ordered Ga0.8Al0.2P0.8Sb0.2 (space group Cm, No. 8), (010) surface, 5.9 Å thick layer; HISS+SOC; calculated bandgap energy: 1.16 eV
WRhPt3Ni (space group Cmcm, No. 63); hybrid DFT (HSE06); calculated bandgap energy: 0.00 eV
Ca2Ag4Al5 (space group Fmmm, No. 69), Sn_Al defect (site 3 of 3), sublattice concentration 1/15; SG4 (remark: doubtful: it includes the strain energy of another functional's geometry); substitutional energy: 0.04 eV
Ta2MoO6 (space group P42/mnm, No. 136); hybrid DFT (HSE06); V/N: 11.5 Å³ per atom
TiNbSi4 (space group C2/m), (100) surface, 6.8 Å film; DFT (PBEsol); workfunction: 4.37 eV
SrCuO2 (space group Cmcm), Ag substituting for Sr, 1 in 8; DFT (r2SCAN); unit-cell parameter a: 3.583 angstrom; b: 16.18 angstrom; cell parameter along the c axis: 3.882 angstrom; mean distance between the dopant and its 7 nearest neighbours: 2.661 angstrom; lattice volume change on a per-atom basis: -1.282 %
Ba2AgCu (space group Pmc21, No. 26), La_Ba defect (next to 4 Ag and 3 Cu), sublattice concentration 1/16; r²SCAN+SOC; DOS near EF (about ±0.4 eV): 0.716 states/eV per atom
HfSnS4 (space group P21/m, No. 11), sheet, 1 monolayer; DFT (PBEsol); IP: 6.51 eV
HgZn2SSe2 (space group Pm, No. 6), neutral O_i defect, 24-site supercell; DFT (r2SCAN); largest displacement magnitude among host-lattice atoms: 0.821 angstrom
Ra2ScPtO6 (space group Fm-3m, No. 225), neutral V_Pt defect, 40-site supercell, all Δμ = 0 relative to the elemental phases; DFT (PBEsol); formation energy: 7.97 eV
ordered CdS0.8Te0.2 (space group I-4m2, No. 119), (100) surface, 4.2 Å thick layer; hybrid DFT (HSE06); specific surface energy: 0.28 J/m2
TiSnTaS6 (space group Cm, No. 8), sheet, 1 monolayer; HSE06+D3(BJ); calculated bandgap energy: 0.00 eV
ordered In0.8Al0.2P0.2As0.8 (space group I-4m2, No. 119), Sn_In defect (next to 2 As and 2 P), sublattice concentration 1/12; DFT (PBEsol) (remark: doubtful: it relaxed to a cell whose proportions differ from the given one's by over 8%); substitutional energy: 0.96 eV
Ag3SF2 (space group Immm), (010) surface, 4.9 Å film; r²SCAN+SOC; DOS near EF (about ±0.2 eV): 0.246 states/eV per atom
Mn4FeNi5 (space group C2/m, No. 12); DFT (LDA); DOS near EF (about ±0.2 eV): 1.059 states/eV per atom; spin polarization near the Fermi level: -63.44 %; largest on-site spin moment: 3.358 Bohr magnetons
BiNbO4 (space group P-1, No. 2); optB88-vdW (remark: doubtful: it includes the strain energy of another functional's geometry); heat of formation: -2.31 eV/atom
Sc2Cu2Bi (space group P4/mbm, No. 127), (101) surface, 8.4 Å thick layer; MACE-MPA-0 (machine-learned potential); specific surface energy: 1.04 J/m2
TaWO4 (space group Cm, No. 8), sheet, 1 monolayer; optB88-vdW; DOS near EF (about ±0.2 eV): 0.344 states/eV per atom
Ga2SSeTe (space group Cc, No. 9); DFT (r2SCAN); V/N: 27.0 Å³ per atom
BaB6 (space group Pm-3m), (311) surface, 3.8 Å film; HSE12s (remark: doubtful: the gap is so narrow that the bands may be crossed or inverted); calculated Eg (direct): 0.401 eV
LaRhPdSbAs (space group P4/nmm, No. 129); SevenNet-0 (machine-learned potential); compression modulus: 113 GPa
NaLi2BiBr6 (space group R3, No. 146), neutral Bi_Li defect (site 1 of 2), 40-site supercell, all Δμ = 0 relative to the elemental phases; DFT (PBEsol); formation energy: 3.87 eV
CdInAsS (space group R3m, No. 160), (11-20) surface, 12.7 Å thick layer; r²SCAN+SOC; CBM depth below vacuum: 4.20 eV
Hf2Ge (space group I4/mcm, No. 140), Au_Ge defect, sublattice concentration 1/8; DFT (r2SCAN); DOS near EF (about ±0.4 eV): 0.553 states/eV per atom
CuAu-I-type PtMn; WC (remark: not the ground state); DOS near EF (about ±0.4 eV): 0.689 states/eV per atom; spin polarization near the Fermi level: 3.33 %; largest on-site spin moment: 3.726 Bohr magnetons [measured: ordered moment 4.3 μB (for Mn, neutron diffraction)]
Ti3Fe2Ga (space group P4/mmm, No. 123); DFT (r2SCAN); unit-cell parameter a: 2.937 angstrom; cell parameter along the c axis: 9.490 angstrom; volumetric mass density: 6.595 g/cm^3; mean nearest-neighbour distance: 2.579 angstrom; separation of the closest pair of atoms: 2.544 angstrom
ordered TiNb0.5Ta0.5Co2Si2 (space group Pmm2, No. 25); DFT (PBEsol); V/N: 12.9 Å³ per atom
B3PAsSb (space group Cm, No. 8), (010) surface, 5.1 Å thick layer; MACE-MPA-0 (machine-learned potential); specific surface energy: 0.84 J/m2
ordered Mg0.2Cd0.8S0.4Se0.6 (space group Cm, No. 8), Cl_S defect (next to 4 Cd), sublattice concentration 1/6; DFT (r2SCAN); unit-cell parameter a: 7.384 angstrom; b: 4.266 angstrom; cell parameter along the c axis: 17.59 angstrom; mean distance between the dopant and its 4 nearest neighbours: 2.789 angstrom; lattice volume change on a per-atom basis: 2.064 %
Zr3Sn (space group Pmmn, No. 59); BEEF-vdW; V/N: 22.6 Å³ per atom [measured: Zr3Sn (Pm-3n): volume 22.31 Å³/atom (diffraction)]
Hf3Mo2Pd (space group Cmmm), (010) surface, 6.9 Å film; TM; workfunction: 4.58 eV
Re3Ru (space group Imm2, No. 44), (100) surface, 4.1 Å thick layer; DFT (r2SCAN); specific surface energy: 3.49 J/m2